According to rev-vdW-DF2, TiReS4 (space group P-6m2) (at 2 GPa) has a volume per atom of 18 Å^3/atom. At the GGA-PBE level, rhombohedral Pr4Mn3B6 (space group R-3m, no. 166) shows a volume per atom of 15 Å^3/atom. According to MACE-MPA-0 (machine-learned potential), orthorhombic CdHg2Te3 (space group Imm2, no. 44) (-2.4% (001) biaxial strain) has a volume per atom of 36 Å^3/atom. According to Stillinger-Weber (force field), trigonal Hg6SeS2Te3 (space group P31m, no. 157) has a volume per atom of 30 Å^3/atom. According to GGA-PBEsol, orthorhombic Pb3ZrTi2O9 (space group Cmmm, no. 65) (pressure: 6 GPa) has a volume per atom of 12 Å^3/atom. According to PET-MAD-S 1.6 (machine-learned potential), trigonal KAgB2H8 (space group P3m1, no. 156) has a volume per atom of 13 Å^3/atom. According to SevenNet-0 (machine-learned potential), rock-salt NaI (pressure: 1 GPa) has a volume per atom of 33 Å^3/atom. In the lab, NaI (Fm-3m) at ambient pressure shows a volume of 33.90 Å³/atom (diffraction). At the r²SCAN level, D023 ZrAl3 (space group I4/mmm, no. 139) (pressure: 5 GPa) shows a volume per atom of 16 Å^3/atom. As measured, ZrAl3 (I4/mmm) at ambient pressure has a volume of 17.26 Å³/atom (diffraction). At the GGA-PBEsol level, tetragonal LaRhPb3 (space group I4mm, no. 107) shows a volume per atom of 27 Å^3/atom. At the GGA-PBE level, Ge2Sb2Te5 (space group Cm) (-1.5% uniaxial strain along [001]) shows a volume per atom of 32 Å^3/atom. According to PET-OMat-S+D3(BJ) (machine-learned potential), trigonal Zn2Sc2S5 (space group P-3m1, no. 164) has a volume per atom of 19 Å^3/atom. According to RPBE, tetragonal YInN2 (space group P4/mmm, no. 123) has a volume per atom of 14 Å^3/atom.